formula	symmetry	system	experiment	functional	remark	result
In2Ba2O5	P21/c	-	In2Ba2O5 (Ima2): optical gap = 2.94 eV (at an unstated temperature, by diffuse reflectance spectroscopy, on a polycrystal)	HSE	-	calculated band gap 3.4 eV
rock-salt CoO	Fm-3m	-1.6% biaxial strain in the (110) plane	-	PBEsol+SOC	not the ground state	calculated band gap 0.0 eV
La3CaTe4	Cmmm	in the unit cell of SrLa3Te4	-	r²SCAN	-	calculated band gap 0.0 eV
pyrite-type SiN2	-	-1.2% isotropic strain within the (001) plane	-	GFN1-xTB (tight binding)	doubtful	hole conductivity effective mass (directional harmonic mean) 1.205 m_0
Ge3SiC	Cm	-	-	r²SCAN	-	cell parameter a 12.03 Å; unit-cell edge length b 3.672 Å; c lattice constant 9.008 Å; crystal density 4.923 g/cm^3; average nearest-neighbor distance ⟨dNN⟩ 2.142 Å; β (conventional cell) 119.0 deg
Al3NiAg2Mo2	P4mm	-	-	r²SCAN	-	average volume per atom 15 Å^3/atom
USbAs	P4/nmm	-	-	GGA-PBEsol	-	net spin moment 0.5 μ_B/atom
PdCoFe10	C2/m	-2% axial strain in the [010] direction	-	PET-OMat-S (machine-learned potential)	-	strain energy 2.032 meV atom⁻¹; uniaxial stress (tension positive) -2.706 GPa
Pt6CoCr	P4mm	+1% isotropic strain within the (001) plane	-	r2SCAN+rVV10	-	net spin moment 0.0 μ_B/atom
In2Te3	Cmc21	-	In2Te3 (F-43m): smallest direct gap = 1.14 eV (298 K)	PBEsol+D3	-	calculated smallest direct gap 0.416 eV
Fe8Ir	I4/mmm	-	-	AM05	-	net spin moment 0.0 μ_B/atom
RuSnSr2O6	C2/m	-	-	GGA-PBEsol	-	average volume per atom 13 Å^3/atom
CuPt	C2	(100)-plane biaxial strain: -3.6%, cell clamped out of plane	-	r²SCAN	-	strain energy 63.66 meV atom⁻¹; mean in-plane stress (negative in compression) -22.83 GPa
BeMg3N2O	P4/mmm	-	-	HSE	-	calculated band gap 2.3 eV
CsMnCl3	Pm-3m	+3% biaxial strain in the (001) plane	-	HLE17	-	net spin moment 0.0 μ_B/atom
Ag3Au5Al6	Amm2	-	-	SevenNet-l3i5 (machine-learned potential)	-	average volume per atom 17 Å^3/atom
InCl3	-	two-dimensional crystal, in the unit cell of InBr3	-	DFT-LDA	-	conduction band minimum below the vacuum level 4.8 eV
FeK3O4	I4/mmm	-	FeK3O4 (Pnma): volume = 17.15 Å³/atom (diffraction)	r²SCAN	-	average volume per atom 17 Å^3/atom
scrutinyite-type SnO2	-	(100)-plane biaxial strain: -4.5%, cell clamped out of plane	SnO2 (Pbcn): band gap = 3.74 eV (film, optical transmission)	HSE	-	calculated band gap 4.0 eV
MnCs2Br4	I4/mmm	-	-	MACE-MPA-0 (machine-learned potential)	not the ground state	compression modulus 7 GPa
CoNb2	P-3m1	-3% isotropic strain within the (0001) plane	-	r²SCAN	-	calculated band gap 0.0 eV
PtCo2	Cm	-	-	GGA-PBEsol	doubtful	optical extinction coefficient at a wavelength of 589 nm 4.658; optical extinction coefficient at a wavelength of 193 nm 1.552
CoHf6Te2	P-62m	in the unit cell of Hf6CoSe2	-	GGA-PBEsol	-	calculated band gap 0.0 eV
Zn7CdS7Se	P3m1	-	-	r²SCAN	-	calculated smallest direct gap 1.291 eV